Formula & Symmetry & System & Theory & Result & expt. \\
\hline
Mg3ZnSeTe3 & Pm & - & r²SCAN & volume 30.6 Å³ per atom & - \\
Cd5S3Te2 & I-4m2 & - & PBEsol & volume 28.2 Å³ per atom & - \\
NaNO3 & R-3c & cell parameters taken from AgNO3 & PBEsol & calculated band gap 3.03 eV & - \\
calcium niobium tin oxide Ca3NbSn2O9 & P-3m1 & - & PBEsol & density of states within about 0.4 eV of the Fermi level 0.375 states/eV per atom & - \\
ZrAgGa & I4mm & - & PBEsol & formation energy -0.31 eV per atom & - \\
α-As & - & -2% uniaxial deformation along [11-20] & HISS & density of states within about 0.2 eV of the Fermi level 0.048 states/eV per atom & - \\
wurtzite AlN & P63mc & +3% shear strain between [1-100] and [11-20] & HSE06 & calculated band gap 5.61 eV & unstrained AlN (wurtzite, P63mc): band gap 6.2 eV (298 K) \\
ilmenite-type ZnTiO3 & - & +1.5% uniaxial deformation along [0001] & r2SCAN+D3(BJ)-ATM & volume 10.3 Å³ per atom & - \\
Ce2O2Te & P-3m1 & - & MACE-MPA-0 (machine-learned potential) & volume 21.0 Å³ per atom & Ce2O2Te (I4/mmm): volume 21.57 Å³/atom (diffraction) \\
calcium magnesium selenide CaMg3Se4 & Cm & - & PBEsol & electron effective mass 0.21 electron masses & - \\
AlBN2 & R3m & at 20 GPa & r²SCAN & calculated smallest direct gap 4.388 eV & - \\
lithium thallium hafnium fluoride LiTlHfF6 & P312 & - & r²SCAN & density 5.479 g/cm³; mean distance to the nearest neighbour 2.098 Å; lattice constant a 5.395 Å; lattice constant c 6.057 Å; mean distance from the Hf site to its 6 nearest neighbours 2.004 Å & - \\
Hf3Nb5Ru4 intermetallic & I4/mmm & -1% uniaxial deformation along [001] & PBEsol & volume 16.8 Å³ per atom & - \\
zinc hafnium oxide Zn6HfO8 & Fm-3m & - & SevenNet-l3i5 (machine-learned potential) & shear modulus (Hill average) 45.18 GPa; Young's modulus (Hill average) 122.3 GPa; elastic constant C11 178.0 GPa; elastic constant C12 119.5 GPa; elastic constant C44 60.48 GPa; Poisson's ratio (Hill average) 0.353 & - \\
TiAl7 intermetallic & P2/m & - & PBEsol & volume 16.1 Å³ per atom & - \\
Ag2InF5 & Immm & - & optPBE-vdW & volume 15.8 Å³ per atom & - \\